Simulation summary

Compound & Space group & Case & Functional & Remark & Result & measured \\
\hline
As1 Cr1 Se1 & P213, cubic & neutral Cr vacancy defect (VCr), 24 atoms/cell & N12-SX & - & calculated widest DOS gap near the Fermi level E_F 1.065 eV; calculated E_LUMO − E_HOMO 1.065 eV; total magnetic moment per cell 18 μB; maximum local spin moment 2.915 μB & - \\
wurtzite-stannite MgCu2SiSe4 & - & - & HSE06 & - & calculated widest DOS gap near the Fermi level E_F 2.106 eV; calculated E_LUMO − E_HOMO 2.106 eV & - \\
Cl1 Cs1 F2 & C2/m, monoclinic & neutral F vacancy defect (VF), 32 atoms/cell & r2SCAN & - & calculated widest DOS gap near the Fermi level E_F 2.051 eV; calculated E_LUMO − E_HOMO 2.017 eV & - \\
In2Ga3PAs4 & Cm & - & r2SCAN & - & calculated widest DOS gap near the Fermi level E_F 0.617 eV; calculated E_LUMO − E_HOMO 0.617 eV & - \\
O6 Pb1 Sr2 Ti1 & P21/c, monoclinic & - & Hartree-Fock & - & calculated widest DOS gap near the Fermi level E_F 11.38 eV; calculated E_LUMO − E_HOMO 11.38 eV & - \\
Ag4 O4 S1 Te1 & P213, cubic & P substituting for S (PS), 1 of 4 replaced & HSE06 & doubtful: the cell isn't fully relaxed & calculated widest DOS gap near the Fermi level E_F 1.323 eV; calculated E_LUMO − E_HOMO 0.000 eV & - \\
Ga2AlNP2 & Cm & - & HSE06 & - & calculated widest DOS gap near the Fermi level E_F 0.738 eV; calculated E_LUMO − E_HOMO 0.738 eV & - \\
spinel cadmium indium selenide & Fd-3m, cubic & neutral In on the Cd site (InCd), 28 atoms/cell & HSE06 & - & calculated widest DOS gap near the Fermi level E_F 0.669 eV; calculated E_LUMO − E_HOMO 0.000 eV & undoped CdIn2Se4 (α, P-42m): band gap 1.55 eV (indirect, photoconductivity) \\
orthorhombic strontium tin oxide & Pnma, orthorhombic & Fe substituting for Sn (FeSn), 1 of 8 replaced & PBEsol & doubtful & calculated widest DOS gap near the Fermi level E_F 0.726 eV & undoped SrSnO3 (Pnma): band gap 4.1 eV \\
As1 S6 Sb3 & - & Se substituting for S (SeS) (site 4 of 6) in a sheet, 1 of 18 replaced & HSE06 & doubtful: it relaxed to a cell whose proportions differ from the given one's by over 8% & calculated widest DOS gap near the Fermi level E_F 1.903 eV; calculated E_LUMO − E_HOMO 1.903 eV & - \\
Cu1 Sc1 Se4 Zr1 & Imma, orthorhombic & - & HSEsol & - & calculated widest DOS gap near the Fermi level E_F 0.376 eV; calculated E_LUMO − E_HOMO 0.376 eV & - \\
ordered Sn0.125Ge0.875Se0.125Te0.875 & P1, triclinic & neutral Ge vacancy defect (VGe) (site 4 of 7), 32 atoms/cell & B1WC & doubtful & calculated widest DOS gap near the Fermi level E_F 0.355 eV; calculated E_LUMO − E_HOMO 0.000 eV & - \\
Al2 Ge1 N4 Zn1 & I-42m, tetragonal & P substituting for N (PN), 1 of 20 replaced & HSE06 & doubtful: the cell isn't fully relaxed & calculated widest DOS gap near the Fermi level E_F 3.293 eV; calculated E_LUMO − E_HOMO 3.293 eV & - \\
α-gallium mononitride & - & - & HISS & - & calculated widest DOS gap near the Fermi level E_F 4.050 eV; calculated E_LUMO − E_HOMO 4.050 eV & band gap 3.39 eV (2H, direct) \\
ZrBrCl & - & neutral Zr vacancy in a sheet, 36-atom cell & PBEsol & - & calculated widest DOS gap near the Fermi level E_F 0.220 eV; calculated E_LUMO − E_HOMO 0.220 eV & - \\
wurtz-kesterite Ag2ZnSiS4 & - & Cd substituting for Ag (CdAg) (site 1 of 2), 1 of 8 replaced & HSE06 & - & calculated widest DOS gap near the Fermi level E_F 2.389 eV; calculated E_LUMO − E_HOMO 0.000 eV & undoped Ag2ZnSiS4 (Pc): optical gap 3.28 eV (at an unstated temperature, by diffuse reflectance spectroscopy) \\
CaGa4O7 & C2/c & As substituting for O (site 3 of 4), 1 in 14 & MVS & - & calculated widest DOS gap near the Fermi level E_F 1.526 eV; calculated E_LUMO − E_HOMO 1.526 eV & - \\
ordered InSe0.75S0.25 & P-3m1, trigonal & - & HSE06+D3(BJ) & - & calculated widest DOS gap near the Fermi level E_F 1.301 eV; calculated E_LUMO − E_HOMO 1.301 eV & - \\
Cs1 S2 Sc1 & R-3m, rhombohedral & Mg substituting for Sc (MgSc), 1 of 7 replaced & HSE06 & - & calculated widest DOS gap near the Fermi level E_F 2.694 eV; calculated E_LUMO − E_HOMO 0.000 eV & - \\
Ge1 S4 Sr2 & P21/m, monoclinic & Ca substituting for Sr (CaSr) (site 2 of 2), 1 of 8 replaced & PBEsol & - & calculated widest DOS gap near the Fermi level E_F 2.147 eV; calculated E_LUMO − E_HOMO 2.147 eV & - \\
Pb3Hf2TiO9 & P3m1 & neutral Ti-on-Hf antisite (site 1 of 2), 30-atom cell & HSE06 & - & calculated widest DOS gap near the Fermi level E_F 3.823 eV; calculated E_LUMO − E_HOMO 3.823 eV & - \\
Ba2LaTaO6 & R-3 & Mn substituting for Ta, 1 in 4 & DD-RSH-CAM & - & calculated widest DOS gap near the Fermi level E_F 3.293 eV; calculated E_LUMO − E_HOMO 0.000 eV; total magnetic moment per cell 2 μB; maximum local spin moment 3.333 μB & - \\
Cs2KCrBr6 & Fm-3m & neutral F interstitial, 30-atom cell & HSE06 & doubtful & calculated widest DOS gap near the Fermi level E_F 1.599 eV & - \\
Al1 In1 N3 Sc1 & P3m1, trigonal & neutral Al vacancy defect (VAl) (site 1 of 2), 36 atoms/cell & PBEsol & doubtful: the moment doesn't fit the electron count, so bands are partly filled on this k-mesh & calculated widest DOS gap near the Fermi level E_F 1.070 eV; calculated E_LUMO − E_HOMO 0.000 eV & - \\
Cu2 Ge1 Se4 Sr1 & Ama2, orthorhombic & In substituting for Ge (InGe), dopant: In, 16.7% & vdW-DF2 & - & calculated widest DOS gap near the Fermi level E_F 0.576 eV; calculated E_LUMO − E_HOMO 0.000 eV & - \\
Pt3 S4 Se4 Sn1 & P3m1, trigonal & neutral Sn vacancy defect (VSn), 48 atoms/cell & r2SCAN+D3(BJ) & - & calculated widest DOS gap near the Fermi level E_F 0.434 eV; calculated E_LUMO − E_HOMO 0.000 eV & - \\
montebrasite (LiHAlPO5) & - & Sn substituting for P (SnP), 1 of 4 replaced & HSE06 & - & calculated widest DOS gap near the Fermi level E_F 3.639 eV; calculated E_LUMO − E_HOMO 2.508 eV; total magnetic moment per cell 1 μB; maximum local spin moment 0.797 μB & - \\
ordered Ga0.25Al0.75P0.5As0.5 & P-4m2, tetragonal & neutral Al vacancy defect (VAl) (next to 2 As and 2 P), 32 atoms/cell & HSE06 & - & calculated widest DOS gap near the Fermi level E_F 1.500 eV; calculated E_LUMO − E_HOMO 0.000 eV & - \\
Au1 O6 Sc3 & P-1, triclinic & neutral O vacancy defect (VO) (next to 4 Sc), 30 atoms/cell & r2SCAN & - & calculated widest DOS gap near the Fermi level E_F 1.485 eV; calculated E_LUMO − E_HOMO 1.485 eV & - \\
K1 O8 S2 V1 & C2/m, monoclinic & neutral O vacancy defect (Va_O) (site 3 of 3), 36 atoms/cell & HSE03 & doubtful & calculated widest DOS gap near the Fermi level E_F 2.626 eV & - \\
Ge2 Mn1 O7 Sr2 & P-421m, tetragonal & neutral O vacancy defect (VO) (site 1 of 3), 48 atoms/cell & DD-PBE0 & - & calculated widest DOS gap near the Fermi level E_F 4.802 eV; calculated E_LUMO − E_HOMO 4.802 eV; total magnetic moment per cell 20 μB; maximum local spin moment 4.285 μB & undoped Ge2 Mn1 O7 Sr2 (P-421m): band gap 3.5 eV (powder, diffuse reflectance) \\
Al1 Ga1 In4 N6 & R3, rhombohedral & neutral N vacancy defect (VN) (next to 1 Ga and 3 In), 24 atoms/cell & HSE06 & - & calculated widest DOS gap near the Fermi level E_F 1.715 eV; calculated E_LUMO − E_HOMO 0.000 eV & - \\